According to PBE, wurtzite GaN (P63mc) has a calculated bandgap energy of 1.98 eV. Experimentally, it has a band gap of 3.5 eV (hexagonal, 0 K).

According to HSE06, antifluorite lithium selenide has a calculated bandgap energy of 3.84 eV.

At the EAM (force field) level, dhcp elemental silver (-3% (0001) biaxial strain) shows an average volume per atom of 16.5 Å^3/atom. In the lab, unstrained Ag (P63/mmc) shows a volume of 18.04 Å³/atom (diffraction).

According to PBEsol, RuIr (R-3m) (in the unit cell of RuNi) has an average nearest-neighbour interatomic distance of 2.557 Å and an average distance from the Ir site to its 12 nearest neighbors of 2.572 Å.

According to PBEsol, silver aluminum oxide (P63/mmc) (2 GPa) (remark: without LO-TO splitting) has an ω_max(Γ) of 792 cm-1. Experiment gives AgAlO2 (3-layer polytype, R-3m) at ambient pressure a highest zone-centre phonon of 711 cm⁻¹ (powder, Raman).

According to PBEsol, PbZnS2 (P-4m2) has a calculated min. direct gap of 1.506 eV.

According to GW (G0W0 from PBE), wurtzite aluminum nitride (P63mc) (+2.4% strain along the [1-100] axis, no transverse cell relaxation) has a calculated bandgap energy of 5.63 eV. In experiments on unstrained AlN (wurtzite, P63mc), the band gap is 5.9 eV (300 K).

At the PBEsol on HSE06 bands + SOC level, cubic dicalcium silicide shows an isotropically averaged electron mobility μe at 300 K of 144.4 cm²/Vs.

At the PET-MAD-S 1.6 (machine-learned potential) level, alpha-Ti (P63/mmc) (at 12 GPa) shows a lowest ω_opt(Γ) (< 0 if imaginary) of 99.13 cm-1.

According to HSE06@PBE, cubic antiperovskite Ca3NBi has a calculated bandgap energy of 1.25 eV.

According to PBEsol, NaCl-type sodium iodide has a G_VRH of 9.13 GPa, an isotropic Young's modulus in the Voigt–Reuss–Hill (VRH) scheme of 23.24 GPa, a stiffness matrix element C11 of 35.99 GPa, a stiffness matrix element C12 of 7.57 GPa, a stiffness matrix element C44 of 6.74 GPa and a VRH Poisson's ratio of 0.273. Measurements on NaI (Fm-3m) find a shear modulus of 8.59 GPa, a Young's modulus of 22 GPa, a C11 of 29.3 GPa (single crystal), a C12 of 9 GPa (single crystal), a C44 of 7.33 GPa (single crystal, 300 K) and a Poisson's ratio of 0.27 (polycrystal, 298 K).

According to r²SCAN+rVV10, ordered KO3Br0.5Cl0.5 (R3m) (remark: doubtful: it includes the strain energy of another functional's geometry) has an energy of mixing ΔE_mix (reference states: KO3Br and KO3Cl, both in space group R3m) of 7.502 meV atom⁻¹.

At the PBEsol level, CuPt-ordered InGaP2 (R3m) shows a CBM effective mass of 0.08 m0. As measured, InGaP2 (partially ordered, R3m) has an electron mass of 0.08 m_e (film, from linear shift of interface free-electron to acceptor line in GaAs/InGaP2 heterostructure, magneto-photoluminescence).

At the rev-vdW-DF2 level, beta-cristobalite silicon dioxide (I-42d) shows a calculated min. direct gap of 6.439 eV. In the lab, SiO2 (P42/mnm) shows an optical gap of 8.75 eV (single crystal, 290 K, optical absorption threshold).

According to PBEsol, hcp Cd (P63/mmc) has an average volume per atom of 21.1 Å^3/atom. Experiment gives it a volume of 21.59 Å³/atom (diffraction).

At the LDA level, antifluorite rubidium sulphide (Fm-3m) shows a calculated min. direct gap of 2.223 eV.

According to PBEsol, Li4Zn4P3N (P-43m) (remark: doubtful: the gap is so narrow that the bands may be inverted) has a hole effective mass (harmonic mean over directions) of 0.168 m0.

At the PBEsol level, W (Im-3m) (+2% biaxial strain in the (111) plane) shows a ρph(300 K) in the ab plane of 5.873 μΩ·cm, a phonon contribution to the c-axis resistivity at 300 K of 5.563 μΩ·cm, an electron-phonon coupling constant λ of 0.309 and a mean free path of electrons at 300 K of 16.05 nm. In experiments on unstrained W (Im-3m), the resistivity is 5.49 μΩ cm (conductivity) and the electron–phonon coupling constant is 0.28 (by McMillan's formula). In experiments on unstrained W (bcc, Im-3m), the resistivity is 5.65 μΩ cm (300 K).

At the PBE+D3(BJ) level, 1T-tin(IV) sulfide shows a stiffness matrix element C13 of 14.49 GPa, a stiffness matrix element C33 of 31.24 GPa, a stiffness matrix element C44 of 11.54 GPa and a VRH Poisson's ratio of 0.236. Measurements on it find a C33 of 39 GPa (2H (also labelled 1T), trigonal berndtite, single crystal, 295 K, rho*v_L^2 from time-domain Brillouin scattering velocity).

At the PBE level, InB3N4 (P-43m) (+0.75% (001) biaxial strain) shows an average volume per atom of 8.2 Å^3/atom.

At the PBE level, AuIn2 (Fm-3m) shows an enthalpy of formation of -0.25 eV/atom. In experiments on it, the formation enthalpy is -18 kcal/mol (298.15 K).

According to PBEsol, hafnium monocarbide (Fm-3m) (in the unit cell of NbC) has an electron-phonon coupling constant λ of 0.138 and a mean free path of electrons at 300 K of 35.53 nm.

According to WC, Ruddlesden-Popper barium orthostannate (I4/mmm) has a calculated min. direct gap of 3.106 eV.

According to r²SCAN, TaNb2CN2 (P3m1) has a ρ0λ along c of 59.35 10⁻¹⁶ Ω m².

At the PBEsol level, ordered Ga0.5Al0.5Sb (C222) shows an electronic density of states near the Fermi level (within about 0.2 eV) of 0.368 states/eV per atom, a mean magnitude of the group velocity on the Fermi surface of 10.41 10⁵ m/s, a direction-averaged ωp of 7.625 eV and a direction-averaged resistivity scaling figure of merit (ρ0λ) of 10.61 10⁻¹⁶ Ω m².

According to r²SCAN, W3Nb2 (R-3m) has a lowest ω_opt(Γ) (< 0 if imaginary) of 154.3 cm-1.

According to PBEsol, NaInSe2 (R-3m) (-1.2% biaxial strain in the (0001) plane) has a calculated bandgap energy of 0.96 eV.

According to PET-OMat-S+D3(BJ) (machine-learned potential), wurtzite zinc(II) oxide (+2.25% (0001) biaxial strain) has a mean κ_lat (T = 300 K) of 42.25 W/m·K, a lattice thermal conductivity perpendicular to the c axis at 300 K of 40.54 W/m·K, a c-axis component of the lattice thermal conductivity tensor at 300 K of 45.66 W/m·K and an isotopically pure lattice thermal conductivity κ_pure at 300 K, averaged over x, y and z of 46.09 W/m·K. Measurements on unstrained ZnO (P63mc) find a thermal conductivity of 54 W/(m K) (single crystal, along c, 300 K). Measurements on unstrained ZnO (hexagonal, P63mc) find a thermal conductivity of 54 W/(m K) (300 K, mean over crystal axes). Measurements on unstrained ZnO (wurtzite, P63mc) find a thermal conductivity of 60 W/(m K) (in the basal plane).

According to PET-OMAD-S (machine-learned potential), CaSi2 (I41/amd) has an average volume per atom of 20.0 Å^3/atom. Measurements on CaSi2 (P-3m1) find a volume of 22.25 Å³/atom (diffraction).

According to LDA, Mg4RhAu3 (Im-3m) has an electronic density of states near the Fermi level (within about 0.4 eV) of 0.396 states/eV per atom and an energy of mixing ΔE_mix (reference states: MgRh and MgAu, both in space group Pm-3m) of -7.404 meV atom⁻¹.

According to PBEsol, SrZn2Sb2 (P-3m1) has an average volume per atom of 26.4 Å^3/atom. In experiments on it, the volume is 27.06 Å³/atom (diffraction).

According to PBEsol, AgMo (P4/nmm) has a ρλ figure of merit for basal-plane transport of 8.888 10⁻¹⁶ Ω m² and a ρ0λ along c of 10.22 10⁻¹⁶ Ω m².